First-principles data

tetragonal Ta2OsIr2NiZn2 (P-4m2, tetragonal)
functional: PBEsol
formation energy from the elements: -0.4 eV per atom

rhombohedral La4Pb3 (R-3, rhombohedral)
functional: optB88-vdW
average DOS within approximately ±0.4 eV of the Fermi level: 0.835 states/eV per atom

orthorhombic TaTi2C (Cmmm, orthorhombic)
functional: PBEsol
remark: doubtful: two programs disagree under PBEsol
extinction coefficient at 589 nm: 3.031

tetragonal K2CuAuI6 (I4/mmm, tetragonal)
functional: TASK
hole effective mass (harmonic mean over directions): 0.356 mₑ

monoclinic In2C3N6 (C2/m, monoclinic)
functional: PBEsol
bulk modulus B0: 97 GPa

tetragonal Sc5IrIn4 (P4/mmm, tetragonal), -1% biaxial strain in the (001) plane
functional: LDA (VWN)
theoretical electronic band gap: 0.0 eV

tetragonal AuGaCl4 (I-4, tetragonal)
functional: HSE06
theoretical electronic band gap: 3.7 eV

tetragonal CoNi2Hg (P4/mmm, tetragonal), on the lattice of CoNi2Zn
functional: r2SCAN
average DOS within approximately ±0.2 eV of the Fermi level: 0.678 states/eV per atom
average electron speed at the Fermi level: 3.623 10⁵ m/s
spin polarization near the Fermi level: -63.54 %
Voigt–Reuss–Hill shear modulus: 109.3 GPa
Hill-averaged Young's modulus: 297.8 GPa
C11: 624.3 GPa

cubic MgScIr4 (F-43m, cubic)
functional: r2SCAN+SOC
average DOS within approximately ±0.2 eV of the Fermi level: 0.876 states/eV per atom

YAg2Al2 (I4/mmm)
functional: GAM
remark: doubtful: it relaxed to a cell whose proportions differ from the given one's by over 8%; without LO-TO splitting
highest-frequency Γ mode without LO–TO splitting: 324 1/cm

Pt3Ni2 (P-1), no spin
functional: HSE06
average DOS within approximately ±0.2 eV of the Fermi level: 0.824 states/eV per atom
E − E(FM start): 821.1 meV per Ni atom

tetragonal LaPbBi2 (P4/mmm, tetragonal)
functional: r2SCAN+rVV10
cell volume per atom: 31 Å3/atom

orthorhombic FeRhNi6 (Fmmm, orthorhombic)
functional: r2SCAN
average DOS within approximately ±0.2 eV of the Fermi level: 0.969 states/eV per atom
spin polarization near the Fermi level: -70.51 %
highest spin magnetic moment among all atomic sites: 3.132 μB

SrO (Pm-3m), at 15 GPa
functional: r2SCANh
theoretical electronic band gap: 4.1 eV
expt.: SrO (Fm-3m) at ambient pressure: band gap = 5.7 eV

Rb3MnO4 (I-42m)
functional: HSE06
formation energy from the elements: -1.5 eV per atom

orthorhombic TaPtTe5 (Cmcm, orthorhombic), +3% biaxial strain in the (010) plane
functional: r2SCAN+D3(BJ)
cell volume per atom: 29 Å3/atom

orthorhombic Ba7Al3O2 (Cmmm, orthorhombic)
functional: r2SCAN
remark: without LO-TO splitting
highest-frequency Γ mode without LO–TO splitting: 260 1/cm

trigonal Ru5RhPt2 (P3m1, trigonal)
functional: mBEEF
theoretical electronic band gap: 0.0 eV

SrPd2GaAl (I-4m2)
functional: LDA
cell volume per atom: 19 Å3/atom

tetragonal BaLuCuFeO5 (P4mm, tetragonal), +1.5% uniaxial strain along [110]
functional: r2SCAN+rVV10
remark: not the ground state
theoretical electronic band gap: 0.0 eV

HfTiV2N4 (Pmm2), +0.8% uniaxial strain along [001]
functional: PBEsol
theoretical electronic band gap: 0.0 eV

trigonal SrLaZn2Si2 (P-3m1, trigonal), +0.75% biaxial strain in the (0001) plane
functional: r2SCAN
out-of-plane strain normal to (0001): -0.472 %

InAl4Sb5 (Imm2)
functional: PET-OMat-S (machine-learned potential)
Debye temperature derived from elastic moduli: 251.7 K

HfTiRh6 (P4/mmm), +2.4% biaxial strain in the (001) plane
functional: PBEsol
average DOS within approximately ±0.2 eV of the Fermi level: 0.969 states/eV per atom
strain energy: 18.02 meV/atom
average in-plane stress (σxx + σyy)/2 (tensile > 0): 7.909 GPa

C4Cl6 (C2/m), at 3 GPa
functional: HSE06+BSE
binding energy of the lowest zero-momentum exciton: 1.603 eV
lowest bright exciton energy: 4.525 eV
n(589 nm) with excitonic effects: 1.924

tetragonal Al4GaN4As (I-4m2, tetragonal), -1.5% uniaxial strain along [001]
functional: PBEsol
average DOS within approximately ±0.2 eV of the Fermi level: 0.122 states/eV per atom
strain energy: 0.926 meV/atom
uniaxial stress (+ tensile, − compressive): -1.627 GPa

A15 V3Ga (Pm-3n)
functional: WC
remark: doubtful
net magnetic moment μ: 0.0 μ_B/atom

hexagonal KLuTe2 (P63/mmc, hexagonal)
functional: PBEsol
bulk modulus B0: 31 GPa

rhombohedral CrBiS2 (R-3m, rhombohedral)
functional: r2SCAN+rVV10
net magnetic moment μ: 0.0 μ_B/atom

trigonal Ga2SiGeO6 (P31m, trigonal), at 3 GPa
functional: DSH
theoretical electronic band gap: 6.3 eV

Au2In2Sn (P-3m1)
functional: MS2
remark: doubtful: the k-mesh, or the interpolation on it, may be too coarse
average DOS within approximately ±0.2 eV of the Fermi level: 0.389 states/eV per atom

hexagonal PdPtNi6 (P-6m2, hexagonal), no spin
functional: BLYP
average DOS within approximately ±0.2 eV of the Fermi level: 2.985 states/eV per atom